First-principles data

According to PET-OMat-S (machine-learned potential), Ti3SrBa2O9 (Cmm2, orthorhombic) has a volume of 13.1 Å³ per atom.
At the SevenNet-l3i5 (machine-learned potential) level, Zr2CN (R-3m, rhombohedral) shows a volume of 12.7 Å³ per atom.
As measured, unstrained AgO (C2/c) has a volume of 13.31 Å³/atom (diffraction). According to PBEsol, AgO (P42/mmc, tetragonal) (biaxial ε∥ = +1.5%, (001) plane) has a volume of 14.5 Å³ per atom.
Experimentally, WO3 (P21/c) has a volume of 13.22 Å³/atom (diffraction). At the PET-OMAD-S (machine-learned potential) level, ReO3-type WO3 shows a volume of 13.8 Å³ per atom.
In experiments on Fe (Fm-3m), the volume is 11.89 Å³/atom (diffraction). According to PBE, fcc Fe (Fm-3m) (remark: not the ground state) has a volume of 10.7 Å³ per atom.
At the PBE level, GaMn12Tm2Ge11 (P6mm, hexagonal) shows a volume of 14.4 Å³ per atom.
At the PET-OMat-S (machine-learned potential) level, NiPtFeMn (Pmmm, orthorhombic) (uniaxial strain ∥ [100]: +3%) shows a volume of 12.9 Å³ per atom.
According to r2SCAN, Hf2PbCaO6 (Amm2, orthorhombic) (at 10 gigapascals) has a volume of 12.7 Å³ per atom.
At the LDA level, Ni4N (Pm-3m) (-0.5% biaxial strain in the (110) plane) shows a volume of 9.6 Å³ per atom.
According to PET-OMat-S (machine-learned potential), Fe2K3Cl7 (I4/mmm, tetragonal) has a volume of 26.0 Å³ per atom.
According to LDA, NbTa2VN4 (P3m1, trigonal) has a volume of 12.0 Å³ per atom.
At the PBEsol level, Ga2InN3 (I-4m2, tetragonal) shows a volume of 12.6 Å³ per atom.
According to PBE, PbGe2Se3 (P-3m1) has a volume of 25.0 Å³ per atom.
At the PBEsol level, Co4Ni3 (I4/mmm, tetragonal) shows a volume of 10.4 Å³ per atom.
At the PBE level, Zr3HfO8 (C2/c, monoclinic) shows a volume of 11.4 Å³ per atom.
At the PBEsol level, NaAuRe2O8 (I-4) (at 6 GPa) shows a volume of 12.3 Å³ per atom.
When VTaO5 (Pnma) at ambient pressure is measured, the volume is 16.19 Å³/atom (diffraction). At the PBEsol level, VTaO5 (I4mm, tetragonal) (at 4 gigapascals) shows a volume of 16.6 Å³ per atom.
In the lab, unstrained GeSe (Pnma) shows a volume of 22.57 Å³/atom (diffraction). At the rev-vdW-DF2 level, α-GeSe (Pnma, orthorhombic) (uniaxial strain ∥ [001]: +0.75%) shows a volume of 23.7 Å³ per atom.
Experimentally, Pt2Si (I4/mmm) at ambient pressure has a volume of 15.49 Å³/atom (diffraction). According to PBE, Pt2Si (P63/mmc) (at 3 GPa) has a volume of 14.9 Å³ per atom.
In the lab, MnCs2Te2 (Ibam) shows a volume of 43.20 Å³/atom (diffraction). At the r2SCAN level, MnCs2Te2 (Ibam, orthorhombic) shows a volume of 44.8 Å³ per atom.
Experimentally, LaGaO3 (Pnma) at ambient pressure has a volume of 11.74 Å³/atom (diffraction). At the PBEsol level, LaGaO3 (P63/mmc) (at 3 GPa) shows a volume of 13.7 Å³ per atom.
When FeNaK3Cl6 (R-3c) is measured, the volume is 26.34 Å³/atom (293 K, diffraction). At the PBEsol level, FeNaK3Cl6 (R-3m, rhombohedral) shows a volume of 28.2 Å³ per atom.
In experiments on Pt (Fm-3m), the volume is 15.08 Å³/atom (diffraction). According to GFN1-xTB (tight binding), Pt has a volume of 17.3 Å³ per atom.
Experiment gives unstrained Li3N (P6/mmm) a volume of 11.36 Å³/atom (diffraction). According to r2SCAN, Li3N (P6/mmm) (+1% uniaxial strain along [0001]) has a volume of 11.2 Å³ per atom.